Simulation summary

HfTaSi in Amm2 was studied in CHGNet 0.3.0 (machine-learned potential), where its V/N equals 17 A^3/atom.
Within r²SCAN, barium titanate in I4/m (-1% (001) biaxial strain) is found to have a V/N of 15 A^3/atom. In experiments on unstrained BaTiO3 (R3m), the volume is 12.83 Å³/atom (diffraction).
Within PET-MAD-S 1.6 (machine-learned potential), B2 W0.5Mo0.5 in Pm-3m is found to have a V/N of 16 A^3/atom.
Within r²SCAN, Mg2GeSiN4 in Pc (at 2.5 GPa) is found to have a V/N of 11 A^3/atom.
Within PBE, ordered Ga0.5In0.5N in C2/m is found to have a V/N of 12 A^3/atom.
Within PBE, KH2PO3S in Cm (+2% biaxial strain in the (100) plane) is found to have a V/N of 16 A^3/atom. As measured, unstrained KH2PO3S (Cm) has a volume of 14.40 Å³/atom (293 K, diffraction).
Within r²SCAN, SrMnOsO4 in I4mm is found to have a V/N of 13 A^3/atom.
Ag2PbGeO4 in P-3m1 (4 GPa) was studied in LDA, where its V/N equals 14 A^3/atom.
Within LDA, TiNiSi4 in P4/mmm is found to have a V/N of 14 A^3/atom.
Within PBEsol, Y2PtZn in P4/mmm (-0.5% biaxial strain in the (001) plane) is found to have a V/N of 21 A^3/atom.
Within PBE, Fe3CoNi2 in C2/m (+2% (001) biaxial strain) is found to have a V/N of 12 A^3/atom.
Fe6Co5Ni in Pmmm (uniaxially strained by +0.8% along [010]) was studied in EAM (force field), where its V/N equals 11 A^3/atom.
In5Sn in R32 (+2% (0001) biaxial strain) was studied in SevenNet-l3i5 (machine-learned potential) (remark: doubtful: it relaxed to a cell whose proportions differ from the given one's by over 8%), where its V/N equals 28 A^3/atom.
Within PET-MAD-S 1.6 (machine-learned potential), GaInAsBi in R3m is found to have a V/N of 30 A^3/atom.
SnZrSi2O8 in Amm2 (1.5 GPa) was studied in PET-MAD-S 1.6 (machine-learned potential), where its V/N equals 11 A^3/atom.
ScInGa2O6 in R3 was studied in PBEsol, where its V/N equals 11 A^3/atom.
Within PET-OMAD-S (machine-learned potential), tetragonal tungsten disilicide in I4/mmm is found to have a V/N of 13 A^3/atom. In the lab, WSi2 (I4/mmm) shows a volume of 13.48 Å³/atom (diffraction).
Within MACE-MPA-0 (machine-learned potential), MgCdZn2O4 in Pm is found to have a V/N of 13 A^3/atom.
Within PBEsol, InNaO in P4/mmm (-1% biaxial strain in the (001) plane) is found to have a V/N of 16 A^3/atom.
Within PBEsol, Al6P2As3Sb in P3m1 is found to have a V/N of 18 A^3/atom.
Within PBE, ordered Sc0.8Ga0.2N in I4/mmm is found to have a V/N of 11 A^3/atom.
TiNbCN in Cm (+0.75% (001) biaxial strain) was studied in PET-MAD-S 1.6 (machine-learned potential), where its V/N equals 11 A^3/atom.
Within PBE+U, GdNi4Si2 in P42/mnm is found to have a V/N of 14 A^3/atom.
Within SevenNet-l3i5 (machine-learned potential), ordered Si0.125Ge0.875 in P-43m (-1% (001) biaxial strain) is found to have a V/N of 23 A^3/atom.